Calculated properties

crystal & symmetry & case & functional & remark & result & experiment \\
\hline
bcc chromium & - & - & revTPSS & - & cell volume per atom 12 Å³/atom & volume 11.99 Å³/atom (diffraction) \\
LaOs4Sb12 & Im-3 & - & HSE06 & - & cell volume per atom 24 Å³/atom & - \\
wolframite-type manganese molybdate & - & - & LDA & - & E$_{f}$ -2.1 eV per atom & MnMoO4 (C2/m): formation enthalpy -284.8 kcal/mol (298 K, solution calorimetry) \\
pyrite-type osmium disulfide & - & - & LDA & - & unit-cell edge length a 5.574 angstrom & a = 5.61 Å (pyrite) \\
zinc-blende GaSb & F-43m & - & AM05 & - & bulk modulus B$_{0}$ 50 GPa & bulk modulus 57 GPa (zincblende) \\
beryllium hexaaluminate (BeAl$_{6}$O$_{10}$) & P2$_{1}$/c, monoclinic & - & vdW-DF3-opt2 & - & cell volume per atom 9 Å³/atom & - \\
CsLu$_{7}$Se$_{11}$ & Cmce, orthorhombic & - & r2SCAN & - & cohesive energy (E$_{c}$) 5.18 eV per atom & - \\
LiBa4Ta3O12 & P63mc & - & r²SCAN+D3 & - & unit-cell edge length a 5.779 angstrom; lattice parameter c 19.070 angstrom & a = 5.802, c = 19.085 Å (8H perovskite) \\
Ba$_{2}$YInSe$_{5}$ & Cmc2$_{1}$, orthorhombic & on the r2SCAN+rVV10 structure & G0W0 from r²SCAN, plus r²SCAN's shift by spin-orbit coupling & - & calculated lowest direct bandgap 2.42 eV & band gap 2.31 eV (powder, diffuse reflectance) \\
orthorhombic germanium disulfide & Fdd2, orthorhombic & - & HSE06 & it relaxed far from the starting structure & calculated lowest direct bandgap 3.60 eV & - \\
zinc-blende HgSe & F-43m & - & RPBE & - & cell volume per atom 32 Å³/atom & volume 27.98 Å³/atom (diffraction) \\
bismuthinite (bismuth sulfide) & - & - & RPBE & it relaxed far from the starting structure & cell volume per atom 35 Å³/atom & volume 25.11 Å³/atom (diffraction) \\
elpasolite cesium silver bismuth chloride & - & - & r²SCAN+D3 & - & unit-cell edge length a 10.748 angstrom & a = 10.793 Å (cubic double perovskite, single crystal, 298 K, single-crystal X-ray diffraction) \\
arcanite (potassium sulfate) & - & - & vdW-DF-cx & - & C$_{33}$ 53.4 GPa; C$_{44}$ 13.3 GPa; C$_{66}$ 19.3 GPa & - \\
chalcopyrite CdSnP2 & I-42d & - & r²SCANh & - & cell volume per atom 25 Å³/atom & - \\
Ba$_{6}$Al$_{4}$(B$_{6}$O$_{13}$)(B$_{6}$O$_{14}$)(BO$_{3}$)$_{2}$ & P$\bar{1}$, triclinic & - & PBE & - & unit-cell edge length a 7.101 angstrom; lattice constant b 14.089 angstrom; lattice parameter c 14.858 angstrom; α 86.83 °; crystallographic angle β 89.02 °; unit cell angle ∠(a, b) 84.01 ° & - \\